Simulation summary

Within DFT-PBE, BaIr$_{2}$Sn$_{2}$ (I4/mmm, tetragonal) is found to have a calculated band gap of 0.00 eV.
PbHgF$_{6}$ (R-3, rhombohedral) was studied in DFT-HSE06, where its calculated band gap equals 3.08 eV.
ZrSBr (I-4m2, tetragonal) (ISPIN = 1) was studied in DFT-r2SCAN, where its calculated band gap equals 0.00 eV.
Within DFT-r2SCAN, BaCu$_{4}$Se$_{3}$ (R-3m, rhombohedral) is found to have a calculated band gap of 0.00 eV.
Within BEEF-vdW, Sc$_{2}$MgZrAs$_{4}$ (I4/mmm, tetragonal) is found to have a calculated band gap of 0.00 eV.
Pb$_{2}$ZnTeO$_{6}$ (Fm-3m, cubic) was studied in DD-RSH-CAM with spin-orbit coupling, where its calculated band gap equals 3.61 eV.
YBi$_{2}$O$_{4}$I (P4/mmm, tetragonal) was studied in HSE06+D3, where its calculated band gap equals 2.36 eV.
Within DFT-r2SCAN, β-YF3-type SmF$_{3}$ (remark: 4f levels left out) is found to have a calculated band gap of 8.75 eV.
KVTeO$_{6}$ (P2$_{1}$/m, monoclinic) was studied in r²SCAN+U, where its calculated band gap equals 2.16 eV.
SiNF (R-3m, rhombohedral) was studied in DFT-HSE06, where its calculated band gap equals 6.74 eV.
MgIrSn (F-43m) was studied in DFT-r2SCAN, where its calculated band gap equals 0.00 eV.
vacancy-ordered double perovskite Cs$_{2}$HfBr$_{6}$ (Fm-3m, cubic) was studied in an optimally tuned hybrid with spin-orbit coupling, where its calculated band gap equals 5.86 eV.
Na$_{3}$MoO$_{4}$Cl (P4/nmm, tetragonal) was studied in r²SCAN+U, where its calculated band gap equals 4.83 eV.
Within DFT-HSE06, Ca$_{3}$Sb$_{2}$ (Pnma, orthorhombic) is found to have a calculated band gap of 1.34 eV.
Within DFT-r2SCAN, Rb$_{2}$B$_{9}$C$_{2}$N$_{7}$ (Cmcm, orthorhombic) is found to have a calculated band gap of 1.45 eV.
In the lab, LaScO3 (Pnma) shows a band gap of 6.0 eV (onset of optical conductivity). orthorhombic LaScO3 (Pnma) was studied in r²SCAN+rVV10, where its calculated band gap equals 4.50 eV.
SrCa2Sb2 (P-3m1) was studied in DFT-HSE06, where its calculated band gap equals 1.77 eV.
Ca$_{3}$Ag$_{2}$Si$_{4}$ (P-62m, hexagonal) was studied in DFT-r2SCAN, where its calculated band gap equals 0.00 eV.
Mg$_{2}$ZnO$_{3}$ (I4/mmm, tetragonal) was studied in DFT-HSE06, where its calculated band gap equals 4.31 eV.
Within DFT-HSE06, HgAs$_{2}$O$_{3}$ (P6/mmm, hexagonal) is found to have a calculated band gap of 1.61 eV.
Within r²SCAN+rVV10, Ba$_{2}$Cu$_{2}$ThTe$_{5}$ (C2/m, monoclinic) is found to have a calculated band gap of 0.44 eV.
Within r²SCAN+rVV10, antiperovskite Ni$_{3}$CdN is found to have a calculated band gap of 0.00 eV.
Sc$_{4}$Ni$_{2}$ZnSn (I4/mcm, tetragonal) was studied in DFT-r2SCAN, where its calculated band gap equals 0.00 eV.
In experiments on NaInO2 (layered structure), the band gap is 3.9 eV. NaInO2 (I41/amd) was studied in DD-r²SCANH with spin-orbit coupling, where its calculated band gap equals 4.22 eV.
As measured, InPS4 (I-4) has a band gap of 3.44 eV. InPS$_{4}$ (I-4, tetragonal) was studied in DFT-HSE06, where its calculated band gap equals 3.46 eV.
Within DFT-r2SCAN, Ti$_{3}$Ge$_{2}$N$_{4}$ (P6$_{3}$/mmc, hexagonal) is found to have a calculated band gap of 0.00 eV.
K4ZnBeO4 (I222) was studied in DD-r²SCANH with spin-orbit coupling, where its calculated band gap equals 6.13 eV.
Nd3YTi4O14 (R-3m) was studied in DFT-HSE06 (remark: 4f levels left out), where its calculated band gap equals 4.48 eV.
Within optB86b-vdW, NdTe$_{2}$Se (Cmcm, orthorhombic) (remark: 4f levels left out) is found to have a calculated band gap of 0.00 eV.
Within DFT-HSE06, Rb4SnO4 (P-1) is found to have a calculated band gap of 3.80 eV.
In the lab, CsBiS2 (P21/c) shows a band gap of 1.43 eV (β, CsSbS2 type). Within DFT-HSE06, β-CsBiS2 (P21/c) is found to have a calculated band gap of 2.34 eV.
NpAl$_{3}$ (Pm-3m, cubic) was studied in DFT-r2SCAN, where its calculated band gap equals 0.00 eV.